First-principles data

[GGA-PBE] Zn6CdMgS8 in P-42m, No. 111: mean electron effective mass = 0.18 m_e
[GGA-PBEsol] Zn3SSeTe in P3m1: elastic Debye temperature = 270.2 K
[DFT-LDA] AsF5 in I4/m, No. 87: volume = 11.5 Å³/atom; vs measured: AsF5 (P63/mmc): volume 15.42 Å³/atom (diffraction)
[GGA-PBEsol] MoHfN2 in P-6m2, No. 187: volume = 10.7 Å³/atom
[GGA-PBEsol] CSi5 in Imm2, No. 44: bulk modulus = 116 GPa
[GGA-PBEsol] Al2Ag2SeS3 in C2, No. 5, ε_biax = -3% in the (001) plane: lattice constant a = 11.61 Å, lattice constant b = 5.487 Å, lattice constant c = 5.922 Å, density = 4.418 g/cm³, mean distance to the nearest neighbour = 2.321 Å, shortest distance from Ag to its first shell of neighbours = 2.479 Å
[optB88-vdW] Al4SbN3 in Cm, No. 8: volume = 15.3 Å³/atom
[r²SCAN] HfCrC in P3m1 (remark: doubtful: it includes the strain energy of another functional's geometry): formation energy = -0.27 eV/atom
[GGA-PBE] Al2YLaO6 in R32, No. 155, uniaxial [0001] strain of -2.4%: mean transverse strain = 0.444 %
[GGA-PBE] Pb3NaCs2I9 in P-3m1, No. 164: volume = 51.9 Å³/atom
[SevenNet-0 (machine-learned potential)] AlFeMnSb in P21, No. 4, uniaxial [001] strain of +1.5%: energy relative to the unstrained cell = 0.878 meV/atom, uniaxial stress, positive in tension = 1.363 GPa
[PBE+D3] 3R β-In2Se3: formation energy = -0.54 eV/atom; vs measured: In2Se3 (phase not stated): formation enthalpy -82 kcal/mol (298 K)
[GGA-PBEsol] CuGe4Se2Te3 in Cm, No. 8: density of states within about 0.2 eV of the Fermi level = 0.374 states/eV per atom
[GGA-PBE] ZnMgO2 in Fd-3m, No. 227 (remark: doubtful: it includes the strain energy of another functional's geometry): formation energy = -1.96 eV/atom
[PBE+U] TiSiO4 in Cc, No. 9: computed band gap = 4.05 eV
[GGA-PBEsol] rock-salt TiN: elastic constant C44 = 171.4 GPa, Poisson's ratio (Hill average) = 0.227, longitudinal speed of sound in a polycrystal = 10.18 km/s, transverse speed of sound in a polycrystal = 6.051 km/s, elastic Debye temperature = 946.0 K; vs measured: C44 163 GPa (cubic), Poisson's ratio 0.22 (ceramic), longitudinal speed of sound 9.4 km/s (Brillouin scattering), transverse speed of sound 5.72 km/s (Brillouin scattering), Debye temperature 636 K (B1, calorimetric, computed per mole of metal atoms only, low-temperature specific heat)